Computed values

Q: What does HSE06 hybrid DFT give for the (100) surface of ZrO2 (space group P42/nmc) (9.1 Å film)?
A: The electron affinity is 1.68 eV.
In the lab, ZrO2 (phase not stated) shows an electron affinity of 2.5 eV.

Task: estimate the DFT (PBE) result for the neutral point defect H_i in Ta3Ti (space group Fm-3m, no. 225) (Ti-rich limit, 32-atom supercell).
Answer: energy of formation -0.45 eV

Task: estimate the optB88-vdW result for As substituting for Te in Hf2SSe2Te (space group P3m1) (1 in 4) (remark: doubtful: the average over energy may be far from the value at the Fermi level itself, and can even change the other way).
Answer: electronic density of states near the Fermi level (within about 0.4 eV) 0.178 states/eV per atom

Q: What does r2SCAN+rVV10 give for a two-dimensional structure of niobium disulphide (space group R-3m, no. 166) (number of layers: 2)?
A: The electron work function is 5.45 eV.

Q: What does r2SCAN meta-GGA give for the neutral point defect Vac_Al in InAlPAs (space group R3m, no. 160) (28-site supercell, all Δμ = 0 relative to the elemental phases) (remark: doubtful: it includes the strain energy of another functional's geometry)?
A: The energy of formation is 4.83 eV.

Task: estimate the DFT (PBEsol) result for the (11-20) yttrium disilicide surface (space group P6/mmm, no. 191) (slab thickness = 6.1 Å).
Answer: electronic density of states near the Fermi level (within about 0.2 eV) 0.387 states/eV per atom

Q: What does r2SCAN+D3(BJ) give for Bi substituting for Si in 2H-SiC (space group P63mc) (1 in 18) (remark: doubtful)?
A: The net spin magnetization integrated over the cell is 0.926 μB.

Q: What does PBEsol+D3(BJ) give for MgZnF4 (space group I41md) (remark: doubtful: it includes the strain energy of another functional's geometry)?
A: The energy of mixing ΔE_mix (reference states: MgF2 and ZnF2, both in space group P42/mnm) is 1.994 meV/atom.

Q: What does r2SCANh give for a neutral O interstitial in YScSi2O7 (space group C2) (33-atom cell)?
A: The calculated max. energy gap near EF is 5.768 eV and the calculated electronic gap between occupied and empty levels is 5.768 eV.

Q: What does DFT (PBE) give for the (010) NbVAs4 surface (space group Cm, no. 8) (slab thickness = 5.0 Å)?
A: The electron work function is 4.29 eV.

Task: estimate the DFT (PBEsol) result for the point defect Nb_Ta in Ta3Pb (space group Pm-3n, no. 223) (sublattice concentration 1/24) (remark: doubtful).
Answer: electronic density of states near the Fermi level (within about 0.4 eV) 0.884 states/eV per atom

Task: estimate the DFT (PBEsol) result for the (11-20) SnGeSeTe surface (space group R3m, no. 160) (slab thickness = 8.4 Å).
Answer: average distance from each atom to its closest neighbor 2.681 Å, distance between the top and bottom atomic planes of the slab 6.458 Å and min. internuclear distance 2.582 Å

Q: What does HSE06@PBE give for the (111) surface of cubic BaF2 (space group Fm-3m) (14.4 Å film)?
A: The calculated band gap is 8.07 eV.
Experimentally, bulk BaF2 (Fm-3m) has a band gap of 10.6 eV.

Task: estimate the DFT-LDA result for a neutral N interstitial in LiMg2Ga (space group Fm-3m) (32-atom cell).
Answer: largest displacement magnitude among host-lattice atoms 0.336 Å

Task: estimate the revTPSS result for GaAl3P2Sb2 (space group R3m, no. 160) (remark: doubtful: it includes the strain energy of another functional's geometry).
Answer: heat of formation -0.21 eV per atom

Task: estimate the DFT-LDA result for CdPbSTe (space group R3m, no. 160).
Answer: calculated minimum direct band gap 0.765 eV

Task: estimate the DFT (PBEsol) result for WGeSi (space group I4mm, no. 107).
Answer: electronic density of states near the Fermi level (within about 0.2 eV) 0.161 states/eV per atom, mean carrier speed at the Fermi energy 4.936 10⁵ m/s, Hill shear modulus 166.8 GPa, VRH Young's modulus 396.0 GPa, C11 384.8 GPa and C12 135.1 GPa

Q: What does PBE+D3 give for the (100) Na5Cl3Br2 surface (space group C2/m, no. 12) (slab thickness = 9.1 Å) (remark: doubtful: it includes the strain energy of another functional's geometry)?
A: The specific surface energy is 0.36 J m⁻².

Q: What does DFT (PBE) give for the (100) diplatinum silicide surface (space group I4/mmm, no. 139) (slab thickness = 7.9 Å)?
A: The electron work function is 5.18 eV.
Experimentally, Pt2Si (I4/mmm) has a work function of 5.6 eV.

Q: What does DFT (PBEsol) give for the point defect Al_Mg in SrMg2Sb2 (space group P-3m1, no. 164) (sublattice concentration 1/12)?
A: The substitutional energy is 1.41 eV.

Task: estimate the DFT (PBE) result for the (100) YSc4N5 surface (space group C2/m, no. 12) (slab thickness = 9.4 Å).
Answer: specific surface energy 2.76 J m⁻²

Q: What does DFT (PBE) give for the (10-10) delafossite PdCoO2 surface (slab thickness = 5.8 Å)?
A: The electron work function is 5.08 eV.
Experiment gives PdCoO2 (R-3m) a work function of 7.8 eV (single crystal, (0001) face, scanning tunnelling microscopy).

Task: estimate the DFT (PBEsol) result for the (001) surface of W2Mo (space group Fmmm) (20.0 Å film).
Answer: electronic density of states near the Fermi level (within about 0.2 eV) 0.611 states/eV per atom

Task: estimate the DFT (PBE) result for the (11-20) IGZO surface (space group R3m, no. 160) (slab thickness = 8.4 Å).
Answer: calculated band gap 1.28 eV
In the lab, bulk InGaZnO4 (R-3m) shows a band gap of 3.5 eV (single crystal).

Task: estimate the PBE+D3(BJ) result for a two-dimensional structure of SrZrTe6 (space group Amm2, no. 38) (number of layers: 2) (remark: doubtful).
Answer: electron work function 4.27 eV

Q: What does DFT (PBE) give for the (11-20) HgZnS2 surface (space group P3m1, no. 156) (slab thickness = 4.0 Å)?
A: The specific surface energy is 0.14 J m⁻².

Task: estimate the SevenNet-0 (machine-learned potential) result for scheelite-type AgO4I.
Answer: average volume per atom 15.2 Å3/atom
In experiments on AgO4I (I41/a), the volume is 14.51 Å³/atom (diffraction).

Task: estimate the DFT (PBEsol) result for the (0001) hexagonal close-packed nickel surface (slab thickness = 12.1 Å).
Answer: net magnetic moment μ 0.65 μ_B/atom

Q: What does DFT (PBE) give for the (100) CsLiBr2 surface (space group P4/nmm, no. 129) (slab thickness = 7.8 Å)?
A: The calculated band gap is 4.07 eV.

Q: What does DFT-LDA give for Cd substituting for Al (next to 1 Al and 3 S) in a sheet of Al2SeS (12.5% Cd) (remark: doubtful)?
A: The net spin magnetization integrated over the cell is 0.125 μB and the largest local magnetic moment (spin contribution) is 0.034 μB.

Task: estimate the BLYP result for the (11-20) lanthanum yttrium oxide surface (space group P3m1, no. 156) (slab thickness = 5.7 Å).
Answer: calculated minimum direct band gap 2.568 eV

Q: What does DFT (PBEsol) give for the (010) orthorhombic cesium lead tribromide surface (space group Pnma, no. 62) (slab thickness = 6.8 Å)?
A: The ionization energy is 5.86 eV.
Measurements on CsPbBr3 (orthorhombic perovskite, Pnma) find an ionisation energy of 6.53 eV (film, UPS with fitted band onset).